First-principles data

formula; symmetry; case; functional; remark; result; observed
CsCdBiBr6; P312; -; HSE12; -; "theoretical largest energy gap near the Fermi level 4.712 eV; theoretical E_gap (HOMO-LUMO) 4.712 eV"; -
In4Ga3Sb7; I-4m2; Zn substituting for Ga (site 2 of 2), 1 in 6; HSE; -; "theoretical largest energy gap near the Fermi level 0.377 eV; theoretical E_gap (HOMO-LUMO) 0.000 eV"; -
HfSnPt2S8; Cm; -; GW (G0W0@r2SCAN); -; "theoretical largest energy gap near the Fermi level 1.854 eV; theoretical E_gap (HOMO-LUMO) 1.854 eV"; -
SnSrK2Br6; No. 146; Sb-on-Sn substitution, substituted fraction x = 1/4; DD-r2SCANH; -; "theoretical largest energy gap near the Fermi level 3.525 eV; theoretical E_gap (HOMO-LUMO) 3.525 eV; net spin magnetic moment per cell 1 μB; largest on-site spin moment 0.602 μB"; -
Mg2KRbH6; No. 123; -; GW (G0W0@HSE06); -; "theoretical largest energy gap near the Fermi level 4.985 eV; theoretical E_gap (HOMO-LUMO) 4.985 eV"; -
Ba2SrB2O6; C2/m; neutral Sr-on-Ba antisite, 33-atom cell; r²SCAN; -; "theoretical largest energy gap near the Fermi level 4.158 eV; theoretical E_gap (HOMO-LUMO) 4.158 eV"; -
Rb2MgCl2I2; I4/mmm; Br substituting for I, 1 in 10; GGA-PBEsol; -; "theoretical largest energy gap near the Fermi level 3.577 eV; theoretical E_gap (HOMO-LUMO) 3.577 eV"; -
Ga7P2As5; No. 8; Se-on-As substitution (site 3 of 5), substituted fraction x = 1/10; HSE; -; "theoretical largest energy gap near the Fermi level 1.446 eV; theoretical E_gap (HOMO-LUMO) 0.000 eV"; -
Al2InAsSb2; No. 1; -; HSE; -; "theoretical largest energy gap near the Fermi level 0.971 eV; theoretical E_gap (HOMO-LUMO) 0.971 eV"; -
calcium monoaluminate (CaAl2O4); No. 11; -; HISS; -; "theoretical largest energy gap near the Fermi level 7.869 eV; theoretical E_gap (HOMO-LUMO) 7.869 eV"; -
Zn5MgSeTe5; No. 156; -; DSH; -; "theoretical largest energy gap near the Fermi level 2.677 eV; theoretical E_gap (HOMO-LUMO) 2.677 eV"; -
ZnSO4; Pnma; As substituting for O (site 2 of 3), 3.12% As; GW (G0W0@r2SCAN); doubtful; theoretical largest energy gap near the Fermi level 3.354 eV; -
HgMgO2; No. 166; Ca-on-Mg substitution, substituted fraction x = 1/13; DD-r2SCANH; -; "theoretical largest energy gap near the Fermi level 4.247 eV; theoretical E_gap (HOMO-LUMO) 4.247 eV"; -
HfS3; P21/m; Cu substituting for S (site 1 of 3), 1 in 24; HSE06+D3(BJ); -; "theoretical largest energy gap near the Fermi level 1.249 eV; theoretical E_gap (HOMO-LUMO) 0.000 eV"; undoped HfS3 (monoclinic P2_1/m, P21/m): band gap 2.45 eV (single crystal, UV-VIS absorption)
Ga2GeO5; No. 58; Nb-on-Ge substitution, substituted fraction x = 1/4; r²SCAN; -; "theoretical largest energy gap near the Fermi level 3.390 eV; theoretical E_gap (HOMO-LUMO) 0.000 eV"; -
antifluorite disodium selenide; -; -; HSE; -; "theoretical largest energy gap near the Fermi level 3.023 eV; theoretical E_gap (HOMO-LUMO) 3.023 eV"; -
RbKLi2Se2; P4mm; As substituting for Se (site 2 of 2), 1 in 8; HSE12; doubtful: the cells may be in different spin or electronic states, so their differences needn't come from the stated change; "theoretical largest energy gap near the Fermi level 1.535 eV; theoretical E_gap (HOMO-LUMO) 1.141 eV"; -
AlICl6; No. 4; Br-on-Cl substitution (site 6 of 6), substituted fraction x = 1/24; DSH; -; "theoretical largest energy gap near the Fermi level 4.806 eV; theoretical E_gap (HOMO-LUMO) 4.806 eV"; -
silicon dioxide (SiO2); No. 36; S-on-O substitution (site 5 of 5), doped with 3.12% sulfur; HSE; -; "theoretical largest energy gap near the Fermi level 6.051 eV; theoretical E_gap (HOMO-LUMO) 6.051 eV"; undoped SiO2 (quartz, P3121): band gap 9.0 eV (approximate)
CuHfNS; R-3m; O substituting for S, 1 in 8; GGA-PBEsol; -; "theoretical largest energy gap near the Fermi level 0.809 eV; theoretical E_gap (HOMO-LUMO) 0.809 eV"; -
Ca2SrTe3; No. 164; -; DSH; -; "theoretical largest energy gap near the Fermi level 2.838 eV; theoretical E_gap (HOMO-LUMO) 2.838 eV"; -
ScYN2; No. 160; As-on-N substitution (site 8 of 8), substituted fraction x = 1/24; HISS; -; "theoretical largest energy gap near the Fermi level 1.151 eV; theoretical E_gap (HOMO-LUMO) 1.151 eV"; -
Ga2In5N7; No. 119; -; r2SCAN0; -; "theoretical largest energy gap near the Fermi level 1.840 eV; theoretical E_gap (HOMO-LUMO) 1.840 eV"; -
Al6P3As2Sb; No. 8; Hg-on-Al substitution (site 4 of 6), substituted fraction x = 1/36; DD-r2SCANH; -; "theoretical largest energy gap near the Fermi level 1.137 eV; largest on-site spin moment 0.212 μB"; -
pavonite (Bi3AgS5); -; -; HSE; -; "theoretical largest energy gap near the Fermi level 1.148 eV; theoretical E_gap (HOMO-LUMO) 1.148 eV"; band gap 0.6 eV (polycrystal, 295 K, diffuse reflectance absorption edge)
AlGa2P2As; No. 1; neutral vacant Ga site (site 3 of 4), 24-atom supercell; r²SCAN; -; "theoretical largest energy gap near the Fermi level 1.359 eV; theoretical E_gap (HOMO-LUMO) 0.000 eV"; -
CaGe2O5; No. 2; Na-on-Ge substitution (site 1 of 3), substituted fraction x = 1/8; GW (G0W0@r2SCAN); -; "theoretical largest energy gap near the Fermi level 2.865 eV; theoretical E_gap (HOMO-LUMO) 2.865 eV"; -
AlGaMgO4; No. 12; neutral vacant O site (next to 1 Al, 1 Ga and 2 Mg), 42-atom supercell; HISS; -; "theoretical largest energy gap near the Fermi level 4.904 eV; theoretical E_gap (HOMO-LUMO) 4.904 eV"; -
Ca2SrAs2; No. 164; Bi-on-Ca substitution, substituted fraction x = 1/12; r2SCAN0; doubtful; "theoretical largest energy gap near the Fermi level 1.011 eV; theoretical E_gap (HOMO-LUMO) 1.011 eV; net spin magnetic moment per cell 1 μB"; -
AlLuY2O6; No. 148; neutral vacant O site, 30-atom supercell; ωB97X; doubtful; theoretical largest energy gap near the Fermi level 6.605 eV; -
Nb2SrBa3O9; No. 164; H-on-O substitution (6-fold site), substituted fraction x = 1/18; HSE; -; "theoretical largest energy gap near the Fermi level 3.842 eV; theoretical E_gap (HOMO-LUMO) 0.000 eV"; -
Zn5BeS3Se3; No. 8; neutral vacant S site (site 2 of 3), 36-atom supercell; HSE; -; "theoretical largest energy gap near the Fermi level 2.688 eV; theoretical E_gap (HOMO-LUMO) 2.688 eV"; -